| Crystal | Space group | System | Theory | Remark | Result | lab value |
|---|---|---|---|---|---|---|
| CuCrSe2 (copper chromium selenide) | R3m | - | PBEsol | - | magnetic moment per atom 0.75 μB per atom | - |
| CuTe | - | Cl substituting for Te in a sheet, 6.25% Cl | PBE | doubtful | E_vac − E_F 4.52 eV | - |
| Bi2O2Se | I4/mmm | (101) surface, 3.7 Å film | r²SCAN | - | mean distance to the closest neighbouring atom 2.275 angstrom; slab thickness between the outermost nuclei 1.926 angstrom; shortest interatomic contact 2.105 angstrom | - |
| 3R-LaCuO2 | - | neutral Cu_i, -1.5% biaxial epitaxial strain on (0001) (ordered-phase indexing), 28-atom simulation cell | PBE+D4 | - | total spin magnetic moment of the cell 1 μB; largest on-site spin moment 0.259 μB | - |
| Bi2Sb2Se3Te3 | Pm | two-dimensional structure, 1-layer-thick film | r²SCAN+rVV10 | doubtful: it includes the strain energy of another functional's geometry | formation energy -0.20 eV per atom | - |
| intermetallic PtCuAl2 | P4mm | Ni_Pt, on 1 of 8 sublattice sites | r²SCAN | - | density of states within about 0.4 eV of the Fermi energy 0.307 states/eV per atom | - |
| K2HfCl6 | Fm-3m | - | LDA | - | average high-frequency dielectric constant 2.880; directionally averaged long-wavelength refractive index 1.697; optical anisotropy Δn (n_e − n_o) 0.000 | - |
| SiGe | I-4m2 | Ga_Si (next to 2 Ge and 2 Si), on 1 of 15 sublattice sites | PBE | doubtful: it includes the strain energy of another functional's geometry | ΔE_sub 0.43 eV | - |
| SnGeSi4O12 | C222 | - | rigid-ion Morse (force field) | doubtful: the cell and its end members may not have kept one structure | mixing enthalpy with respect to C222 GeSi2O6 and C222 SnSi2O6 6.266 meV per atom | - |
| RbZn4As3 (rubidium zinc arsenide) | P4/mmm | neutral As_Zn, 32 atoms per supercell, pure elements as reference | r²SCAN | - | defect formation energy 2.19 eV | - |
| LaSbRu2O6 | R3 | N_O (next to 2 Ru), doped with 16.7% nitrogen | PBE | doubtful: the average over energy may be far from the value at the Fermi level itself, and can even change the other way | density of states within about 0.4 eV of the Fermi energy 0.389 states/eV per atom | - |
| Li2TaNbO6 (lithium tantalum niobium oxide) | R3 | neutral Nb_Li (site 1 of 2), 40 atoms per supercell, pure elements as reference | PBEsol | - | defect formation energy 2.35 eV | - |
| CoNiSi2 (cobalt nickel silicide) | Pmn2_1 | (100) slab, d_slab = 9.4 Å | PBEsol | - | calculated electronic band gap 0.00 eV | - |
| L21 Co2FeAl | - | (110) slab, d_slab = 8.0 Å | PBEsol | - | E_vac − E_F 4.89 eV | - |
| Al5InN6 (aluminum indium nitride) | C2/m | (010) slab, d_slab = 8.9 Å | PBEsol | - | ionization potential 4.50 eV | - |
| Al4PSbAs2 | Pm | - | PBEsol | doubtful | static dielectric constant κ 12.0 | - |
| InGaSe2 (indium gallium selenide) | - | two-dimensional structure, biaxially strained in-plane by +2% | PBEsol | doubtful | electron affinity χ 4.64 eV | - |
| Hf2ZrCN2 | Imm2 | (010) surface, 6.9 Å film | WC | - | density of states within about 0.2 eV of the Fermi energy 0.279 states/eV per atom | - |
| Ga2AlPAs2 | P3m1 | Si substituting for Ga (next to 4 As), 25% Si | PBEsol | doubtful | total spin magnetic moment of the cell 0.198 μB; largest on-site spin moment 0.027 μB | - |
| 3R-CuInO2 | - | (10-10) slab, d_slab = 3.9 Å | RPBE | - | E_vac − E_F 5.41 eV | - |
| layered hexagonal AlN | P63/mmc | - | LDA | - | calculated min. direct gap 3.283 eV | AlN (F-43m): smallest direct gap 5.93 eV (film, spectroscopic ellipsometry) |
| Sc2InGaO6 (scandium indium gallium oxide) | R3 | neutral V_O (site 1 of 2), 40-atom supercell | r²SCAN | - | calculated largest gap near E_F 2.738 eV; calculated energy gap between occupied and unoccupied states 2.738 eV | - |
| Heusler ZrCu2Al | Fm-3m | - | PBEsol | - | unit-cell parameter a 6.169 angstrom; density 6.941 g cm⁻³; mean distance to the closest neighbouring atom 2.671 angstrom; shortest interatomic contact 2.671 angstrom | a = 6.216 Å |
| YAlO3 (yttrium aluminum oxide) | R32 | - | PBE | - | modulus of rigidity (Hill average) 73.81 GPa; Hill-averaged Young's modulus 193.6 GPa; C11 303.5 GPa; C12 144.8 GPa; C13 111.9 GPa; C33 225.1 GPa | - |